First-principles data

delta1-MoN by LDA -> volume 9.8 Å^3/atom [measured: MoN (P63mc): volume = 10.01 Å³/atom (diffraction)]
Ga2AlAsSb2 (space group P3m1), +0.5% biaxial strain in the (0001) plane by PBEsol -> volume 27.0 Å^3/atom
TiCoGe2 (space group P4/mmm) by MACE-MPA-0 (machine-learned potential) -> volume 13.9 Å^3/atom
Li3InF6 (space group Fm-3m) by r2SCAN -> volume 12.5 Å^3/atom
ordered Mg0.4Zn0.6O (space group Imm2) by PBEsol -> volume 11.9 Å^3/atom
rock-salt CdS by CHGNet 0.3.0 (machine-learned potential) -> volume 20.8 Å^3/atom [measured: CdS (F-43m): volume = 24.81 Å³/atom (diffraction)]
eskolaite (Cr2O3) by PBE -> volume 9.7 Å^3/atom [measured: volume = 9.66 Å³/atom (diffraction)]
Co3Pt2Pd (space group P4/mmm), -1.6% uniaxial strain along [110] by PBEsol -> volume 12.8 Å^3/atom
VGa3 (space group Pm-3n) by PBEsol (remark: not the ground state; doubtful) -> volume 15.7 Å^3/atom
Zr3As (space group P6_3/mmc) by r2SCAN -> volume 20.1 Å^3/atom
PbSnI6 (space group R3) by PBE+D3(BJ) -> volume 40.8 Å^3/atom
Mg2TiGeO6 (space group R3), -1% uniaxial strain along [0001] by LDA -> volume 9.7 Å^3/atom
LiLaBi2O7 (space group I-4m2) by LDA -> volume 14.5 Å^3/atom
cubic SrTiO3, +1% uniaxial strain along [001] by PET-OMAD-S (machine-learned potential) -> volume 11.8 Å^3/atom [measured: unstrained SrTiO3 (Pm-3m): volume = 11.91 Å³/atom (diffraction)]
SrNbO3 (space group P4/mbm) by SevenNet-l3i5 (machine-learned potential) -> volume 13.6 Å^3/atom [measured: SrNbO3 (Pnma): volume = 13.07 Å³/atom (diffraction)]
MnCoGe (space group P6_3/mmc) by PBEsol -> volume 11.7 Å^3/atom